DFT results

crystal, symmetry, case, method, remark, result, observed
manganese monotelluride (MnTe), No. 194, -2% biaxial strain in the (0001) plane, PBEsol, -, "mean Fermi velocity 3.019 10⁵ m/s; largest spin moment on one atom 3.675 μB; energy relative to the unstrained cell 4.259 meV/atom; mean in-plane stress, positive in tension -1.540 GPa", "unstrained MnTe (NiAs type, P63/mmc): ordered moment = 5 μB (for Mn)"
AgCu3Zn4, No. 123, -0.75% uniaxial strain along [001], r²SCAN+D3(BJ), -, volume 12.9 Å³ per atom, -
MoMnIrGe, No. 216, +2% uniaxial strain along [001], WC, doubtful, density of states within about 0.2 eV of the Fermi level 0.336 states/eV per atom; mean Fermi velocity 3.365 10⁵ m/s; spin polarisation near the Fermi level 45.16 %; largest spin moment on one atom 2.620 μB, -
RbAuF6, No. 148, -, HSE06, -, lattice constant a 7.800 Å; lattice constant c 7.743 Å; density 4.841 g/cm³, a = 7.638 Å (powder X-ray diffraction)
Ag2SiS3, No. 14, +3% uniaxial strain along [010], PBEsol, -, mean electron effective mass 0.23 electron masses, -
ferroelectric orthorhombic zirconium oxide, -, +1.5% biaxial strain in the (010) plane, r2SCAN, -, theoretical smallest direct gap 4.440 eV, "unstrained ZrO2 (monoclinic, P21/c): smallest direct gap = 5.3 eV (electron energy loss spectroscopy)"
wurtzite-stannite Cu2HgGeS4, Pmn21, at 8 GPa, r2SCAN, -, volume 18.3 Å³ per atom, Cu2HgGeS4 (I-42m) at ambient pressure: volume = 19.84 Å³/atom (diffraction)
FePd7, No. 139, -, HSE06, -, theoretical band gap 0.00 eV, -
LuAlSi2, No. 164, -, WC, doubtful: it includes the strain energy of another functional's geometry, formation energy -0.40 eV per atom, -
SiGeS4, I-4, -, SevenNet-l3i5 (machine-learned potential), -, volume 24.3 Å³ per atom, -
vanadium monotelluride (VTe), No. 63, -, SevenNet-0 (machine-learned potential), doubtful: it relaxed to a cell whose proportions differ from the given one's by over 8%, volume 22.0 Å³ per atom, VTe (P63/mmc): volume = 20.61 Å³/atom (diffraction)
InGa3As3Sb, P3m1, -, PBEsol, -, lowest optical phonon at the zone centre (negative if imaginary) 35.01 cm⁻¹, -
Fe4Pt3Ag2, C2/m, -, HSE06, -, net magnetic moment 1.59 μB per atom, -
CaCu2O3, No. 59, -, r²SCAN+D3(BJ)-ATM, -, volume 12.0 Å³ per atom, -
Pt2Ag5Au5, No. 47, -1% uniaxial strain along [010], r2SCAN, -, volume 17.0 Å³ per atom, -
OsCoSn4, No. 97, -, PET-OMat-S (machine-learned potential), without LO-TO splitting, highest zone-center phonon frequency 197 cm⁻¹, -
Rb2N2F, No. 12, -, PET-MAD-S 1.6 (machine-learned potential), -, shear modulus (Hill average) 10.59 GPa; Young's modulus (Hill average) 27.52 GPa; Poisson's ratio (Hill average) 0.300; longitudinal speed of sound in a polycrystal 3.313 km/s; transverse speed of sound in a polycrystal 1.772 km/s; elastic Debye temperature 212.0 K, -
PtCuPTe2, Cmc21, -1% biaxial strain in the (100) plane, PET-OMat-S (machine-learned potential), -, volume 21.8 Å³ per atom, -
RuAgP, No. 216, -, PBEsol, -, bulk modulus 186 GPa, -
BaSrCd2Zn2N4, No. 38, -, r2SCAN, -, theoretical band gap 0.00 eV, -
Ga3O, P6322, -, PBEsol, -, density of states within about 0.2 eV of the Fermi level 0.194 states/eV per atom, -
Ag2CdPbS3Te, No. 8, -, PET-OMat-S (machine-learned potential), -, formation energy -0.21 eV per atom, -
Cu2CdSiSeS3, P1, -, LDA, doubtful: it includes the strain energy of another functional's geometry, formation energy -0.50 eV per atom, -
Ni3Al5, No. 12, +1.5% biaxial strain in the (001) plane, r2SCAN, -, "density of states within about 0.2 eV of the Fermi level 0.301 states/eV per atom; energy relative to the unstrained cell 3.399 meV/atom; mean in-plane stress, positive in tension 2.751 GPa", -
Na4NiO4, No. 12, -, PBEsol, -, volume 13.0 Å³ per atom, -
carbon bisulfide (CS2), No. 136, at 2 GPa, LDA, -, volume 19.7 Å³ per atom, -
Pu2Pt2In, P4/mbm, -, LDA, not the ground state, theoretical band gap 0.00 eV, -
Mg2PbZnS4, No. 6, -, r2SCAN, -, mean electron effective mass 0.50 electron masses, -
Sc2GaAl3, No. 166, -, HSE03, -, theoretical band gap 0.00 eV, -
GdScSn, No. 139, -, PET-OMat-S (machine-learned potential), without LO-TO splitting, highest zone-center phonon frequency 220 cm⁻¹, -
Sn3Pb3C4Ge2, No. 25, -2% uniaxial strain along [100], PBEsol, -, volume 20.8 Å³ per atom, -
NiCo2TiO6, No. 146, -, PBEsol, -, density 5.914 g/cm³; mean distance to the nearest neighbour 1.896 Å; lattice constant a 4.841 Å; lattice constant c 13.30 Å; mean distance from the Co site to its 6 nearest neighbours 1.923 Å, -